Compound  Space group  Case  experimental value  Theory  Volume [Å³ per atom]
ordered W<sub>0.5</sub>Mo<sub>0.5</sub>S<sub>2</sub>  P-6m2  -  -  PET-OMAD-S+D3(BJ) (machine-learned potential)  16.4
MoRu intermetallic  P-6m2  biaxially strained by +2.4% in the (0001) plane  -  DFT-PBEsol  14.8
Ge<sub>2</sub>SbScTe<sub>5</sub>  P3m1  -  -  DFT (LDA)  27.2
ordered Ba<sub>0.5</sub>Sr<sub>0.5</sub>PbO<sub>3</sub>  P4mm  -  -  r2SCAN+rVV10  15.4
cubic perovskite lead zirconate  -  -  PbZrO3 (Pbam): volume 14.25 Å³/atom (300 K, diffraction)  WC  14.1
FeAs2  Pnnm  -  volume 15.24 Å³/atom (diffraction)  MACE-MPA-0+D3(BJ) (machine-learned potential)  14.4
SnWO5  Pm  -  -  DFT-PBEsol  13.6
zincblende boron phosphide  -  under uniaxial strain of -3% in the [111] direction  unstrained BP (F-43m): volume 11.77 Å³/atom (diffraction)  PET-OMat-S (machine-learned potential)  11.5
Nowotny–Juza AsLiMg  -  under uniaxial strain of -0.75% in the [001] direction  -  DFT-PBE  19.8
tellurium-I  -  -  volume 34.00 Å³/atom (diffraction)  r2SCAN+D3(BJ)  33.8
CoAl2  Cmmm  -  -  DFT-r2SCAN  12.5
CsCl-type RhMg  Pm-3m  -  volume 14.88 Å³/atom (diffraction)  DFT-r2SCAN  14.7
Zr<sub>4</sub>Mo<sub>5</sub>Fe<sub>3</sub> intermetallic  C2/m  under uniaxial strain of +1% in the [010] direction  -  DFT-PBE  16.9
ordered Ge<sub>0.625</sub>Sn<sub>0.375</sub>  P3m1  -  -  PET-OMat-S (machine-learned potential)  28.5
SnSi7C8  Cm  +1% biaxial strain in the (001) plane  -  DFT-PBEsol  11.1
zincblende Sn<sub>0.5</sub>Ge<sub>0.5</sub>  -  -  -  DFT-PBEsol  28.5
ordered Cd<sub>0.4</sub>Zn<sub>0.6</sub>S<sub>0.6</sub>Se<sub>0.4</sub>  R3m  biaxially strained by -0.8% in the (0001) plane  -  DFT (LDA)  21.8
lanthanum manganese nickel oxide La<sub>2</sub>MnNiO<sub>6</sub>  Fm-3m  -  -  DFT-r2SCAN  11.4
ErCo₄B₄  P4₂/nmc  -  -  DFT-PBE  9.6
ordered Sc<sub>0.5</sub>In<sub>0.5</sub>N  R-3m  biaxially strained by +1% in the (0001) plane  -  DFT-PBEsol  12.1
lanthanum gallate  Imma  biaxially strained by -1.6% in the (010) plane  unstrained LaGaO3 (Pnma): volume 11.74 Å³/atom (diffraction)  PET-MAD-S 1.6 (machine-learned potential)  11.6
HfSSe  P2/m  biaxially strained by -1.5% in the (100) plane  -  MACE-MPA-0+D3(BJ) (machine-learned potential)  22.1
ordered Hf<sub>0.5</sub>Ti<sub>0.5</sub>N  P4/mmm  -  -  MACE-MPA-0 (machine-learned potential)  10.8
Pb2TiSnO6  I4mm  -0.8% biaxial strain in the (001) plane  -  DFT-r2SCAN  13.0